Simulation summary

Task: estimate the r²SCAN result for a Ni_Cu center in MnCo2CuN in P2/m (1 in 6).
Answer: cell parameter a 3.723 Å, lattice parameter b 3.721 Å, c 3.890 Å, mean dopant–neighbour distance over the 12 closest atoms 2.654 Å and relative change in mean atomic volume -0.332 %

Q: What does r²SCAN give for Cd substituting for Ag in ScPd9Ag2 in P4/mmm (1 in 8)?
A: The cell parameter a is 3.965 Å, the c is 11.88 Å, the mean dopant–neighbour distance over the 12 closest atoms is 2.812 Å and the relative change in mean atomic volume is 0.219 %.

Task: estimate the r²SCAN result for Hf3Si2 in P4/mbm.
Answer: cell parameter a 7.003 Å and c 3.658 Å
As measured, it has a = 7 Å (U3Si2 type).

Q: What does GGA-PBEsol give for V4SO7 in Imm2 (middle pair)?
A: The cell parameter a is 6.286 Å, the lattice parameter b is 11.43 Å, the c is 7.297 Å and the d_min(S–S) is 3.162 Å.

Q: What does r²SCAN give for BaCu3InS4 in Ama2?
A: The cell parameter a is 10.56 Å, the lattice parameter b is 10.76 Å and the c is 6.684 Å.

Task: estimate the GGA-PBEsol result for a Ga_Si center in TaMn2Si in Fm-3m (1 in 8).
Answer: cell parameter a 5.821 Å, mean dopant–neighbour distance over the 8 closest atoms 2.556 Å and relative change in mean atomic volume 0.667 %

Task: estimate the r²SCAN result for KScS2 in R-3m.
Answer: cell parameter a 3.826 Å and c 21.77 Å
Experiment gives KScS2 (R-3m) a = 3.811 Å (single crystal, single-crystal X-ray diffraction).

Q: What does r²SCAN give for a Tl_In center (next to 2 As and 2 Te) in AgIn3As2Te2 in P-4m2 (1 in 12)?
A: The cell parameter a is 4.448 Å, the c is 12.71 Å, the mean dopant–neighbour distance over the 4 closest atoms is 2.799 Å and the relative change in mean atomic volume is 0.575 %.

Task: estimate the HSE result for N substituting for O (site 1 of 3) in Sr2CuSi2O7 in P-421m (7.14% N).
Answer: cell parameter a 8.142 Å, c 5.122 Å, mean dopant–neighbour distance over the 2 closest atoms 1.731 Å and relative change in mean atomic volume 1.361 %

Task: estimate the r²SCAN result for Ga3AlNAs3 in Pm.
Answer: cell parameter a 6.213 Å, lattice parameter b 3.748 Å and c 6.596 Å

Q: What does r²SCAN give for VMo in Pmmn?
A: The cell parameter a is 3.076 Å, the lattice parameter b is 4.367 Å, the c is 8.570 Å, the D_calc is 8.474 g/cm³, the average nearest-neighbor distance ⟨dNN⟩ is 2.605 Å and the minimum atomic pair distance r_min is 2.577 Å.

Q: What does r²SCAN give for an Al_Pt center in Y2PtSi3 in P6/mmm (1 in 4)?
A: The cell parameter a is 8.119 Å, the c is 4.097 Å, the mean dopant–neighbour distance over the 3 closest atoms is 2.385 Å and the relative change in mean atomic volume is 0.003 %.

Task: estimate the r²SCAN result for rock salt YP in Fm-3m.
Answer: cell parameter a 5.681 Å
Experimentally, it has a = 5.661 Å (NaCl type).

Q: What does r²SCAN+D3(BJ) give for HfTiSnS6 in Cm?
A: The cell parameter a is 13.20 Å, the lattice parameter b is 3.568 Å, the c is 8.631 Å, the D_calc is 4.558 g/cm³, the average nearest-neighbor distance ⟨dNN⟩ is 2.469 Å and the lattice parameter β (conventional cell) is 105.6 °.

Task: estimate the GGA-PBEsol result for a Cu_Ni center (site 4 of 4) in Mn3Fe4Pd3Ni4 in P4mm (25% Cu).
Answer: cell parameter a 2.660 Å, c 24.43 Å, mean dopant–neighbour distance over the 12 closest atoms 2.568 Å and relative change in mean atomic volume 0.632 %

Q: What does GGA-PBEsol give for a slab cut parallel to the (100) plane of LaTaGe (about 8 Å thick (on the ordered crystal's own axes))?
A: The cell parameter a is 4.033 Å, the lattice parameter b is 8.318 Å, the average nearest-neighbor distance ⟨dNN⟩ is 2.794 Å and the vertical height h between the lowest and highest atoms is 6.328 Å.

Q: What does GGA-PBEsol give for a Co_Mn center in TiMnCu4In2 in P4/mmm (1 in 4)?
A: The cell parameter a is 4.353 Å, the c is 6.057 Å, the mean dopant–neighbour distance over the 8 closest atoms is 2.621 Å and the relative change in mean atomic volume is -0.580 %.

Task: estimate the r²SCAN result for Sb substituting for P (next to 4 In) in In7AlP2As6 in Pmm2 (1 in 4).
Answer: cell parameter a 4.271 Å, lattice parameter b 8.597 Å, c 12.01 Å, mean dopant–neighbour distance over the 4 closest atoms 2.756 Å and relative change in mean atomic volume 2.100 %

Task: estimate the r²SCAN result for S substituting for N (site 7 of 8) in Mo5Cr3N8 in P3m1 (4.17% S).
Answer: cell parameter a 2.826 Å, c 21.97 Å, mean dopant–neighbour distance over the 6 closest atoms 2.315 Å and relative change in mean atomic volume 2.181 %

Q: What does r²SCAN give for Zr3RuRh2 in P-3m1?
A: The cell parameter a is 4.633 Å and the c is 5.663 Å.

Task: estimate the r²SCAN result for a W_Ta center in Ta2CrMn3 in R-3m (1 in 8) (remark: doubtful).
Answer: cell parameter a 4.959 Å, c 11.63 Å, mean dopant–neighbour distance over the 16 closest atoms 2.887 Å and relative change in mean atomic volume -0.648 %

Task: estimate the HSE06+D3 result for GaSF in Pnnm.
Answer: cell parameter a 5.095 Å, lattice parameter b 11.66 Å, c 3.634 Å, D_calc 3.715 g/cm³, average nearest-neighbor distance ⟨dNN⟩ 1.942 Å and average layer spacing d_avg 5.832 Å

Task: estimate the r²SCAN result for Ru5Pt4 in I4/mmm.
Answer: cell parameter a 8.178 Å and c 3.839 Å

Q: What does r²SCAN give for Mg substituting for In (next to 4 Sb) in In3AlAs2Sb2 in R3m (16.7% Mg)?
A: The cell parameter a is 4.341 Å, the c is 44.11 Å, the mean dopant–neighbour distance over the 4 closest atoms is 2.809 Å and the relative change in mean atomic volume is -1.089 %.

Q: What does r²SCAN give for ScAg5 in P4/mmm?
A: The cell parameter a is 3.458 Å and the c is 9.092 Å.

Q: What does r²SCAN give for a Cr_Nb center (4-fold site) in Nb5Si3 in Fmmm (1 in 20)?
A: The cell parameter a is 9.250 Å, the lattice parameter b is 9.257 Å, the c is 11.91 Å, the mean dopant–neighbour distance over the 4 closest atoms is 2.492 Å and the relative change in mean atomic volume is -1.033 %.

Q: What does r²SCAN give for a Mo_Ti center (site 1 of 3) in Ti5Si in Cmmm (1 in 30)?
A: The cell parameter a is 3.981 Å, the lattice parameter b is 12.07 Å, the c is 4.000 Å, the mean dopant–neighbour distance over the 12 closest atoms is 2.784 Å and the relative change in mean atomic volume is -0.583 %.

Task: estimate the r²SCAN result for a Te_Mg center in trirutile MgTa2O6 (1 in 4).
Answer: cell parameter a 4.757 Å, c 9.400 Å, mean dopant–neighbour distance over the 6 closest atoms 2.282 Å and relative change in mean atomic volume 3.721 %

Q: What does r²SCAN give for Pb2SeTe in Pmm2?
A: The cell parameter a is 4.493 Å, the lattice parameter b is 6.357 Å, the c is 4.591 Å, the D_calc is 7.863 g/cm³, the average nearest-neighbor distance ⟨dNN⟩ is 3.065 Å and the avg. distance from Pb to its 6 NNs is 3.207 Å.

Q: What does r²SCAN give for a Ga_Hg center in Ag2HgSnSTe3 in Cm (1 in 4)?
A: The cell parameter a is 8.748 Å, the lattice parameter b is 9.014 Å, the c is 7.677 Å, the mean dopant–neighbour distance over the 4 closest atoms is 2.591 Å and the relative change in mean atomic volume is -0.566 %.

Q: What does r²SCAN give for Pt substituting for Al in Ti2AlN in P63/mmc (25% Pt)?
A: The cell parameter a is 2.975 Å, the c is 13.53 Å, the mean dopant–neighbour distance over the 12 closest atoms is 2.863 Å and the relative change in mean atomic volume is -0.820 %.

Q: What does r²SCAN give for an I_Te center (site 1 of 3) in Sr6SeTe5 in C2/m (1 in 15)?
A: The cell parameter a is 8.127 Å, the lattice parameter b is 14.04 Å, the c is 8.120 Å, the mean dopant–neighbour distance over the 6 closest atoms is 3.463 Å and the relative change in mean atomic volume is -0.345 %.